Experiment gives ZnTe (F-43m) a shear modulus of 23.4 GPa, a Young's modulus of 60 GPa (polycrystal, 298 K), a C11 of 71.3 GPa (300 K), a C12 of 40.9 GPa (cubic), a C44 of 31.2 GPa (300 K) and a Poisson's ratio of 0.31. Within PBEsol+D3(BJ)-ATM, zinc telluride is found to have a polycrystalline shear modulus in the Voigt-Reuss-Hill approximation of 24.57 GPa, a polycrystalline Young's modulus (Hill) of 64.20 GPa, a stiffness matrix element C11 of 76.09 GPa, a stiffness matrix element C12 of 44.89 GPa, a stiffness matrix element C44 of 33.32 GPa and a Poisson's ratio (Voigt–Reuss–Hill average) of 0.306.
hexagonal RhCo in P-6m2 was studied in SevenNet-l3i5 (machine-learned potential), where its polycrystalline shear modulus in the Voigt-Reuss-Hill approximation equals 73.86 GPa, its polycrystalline Young's modulus (Hill) equals 195.5 GPa, its stiffness matrix element C11 equals 269.1 GPa, its stiffness matrix element C12 equals 136.1 GPa, its stiffness matrix element C13 equals 123.3 GPa and its stiffness matrix element C33 equals 366.5 GPa.
rhombohedral zinc germanium nitride in R3m was studied in SevenNet-l3i5 (machine-learned potential), where its polycrystalline shear modulus in the Voigt-Reuss-Hill approximation equals 72.85 GPa, its polycrystalline Young's modulus (Hill) equals 189.3 GPa, its stiffness matrix element C11 equals 281.9 GPa, its stiffness matrix element C12 equals 125.2 GPa, its stiffness matrix element C13 equals 76.31 GPa and its stiffness matrix element C33 equals 295.2 GPa.
orthorhombic LaCu2Pt3 in Cmmm was studied in PET-OMat-S (machine-learned potential), where its polycrystalline shear modulus in the Voigt-Reuss-Hill approximation equals 54.22 GPa, its polycrystalline Young's modulus (Hill) equals 144.2 GPa, its maximum zone-centre vibrational frequency of the computational cell equals 233.8 1/cm, its formation energy referenced to the P6/mmm phases of LaCu5 and LaPt5 equals -122.6 meV/atom, its Poisson's ratio (Voigt–Reuss–Hill average) equals 0.330 and its longitudinal sound velocity v_l (polycrystalline) equals 4.004 km s⁻¹.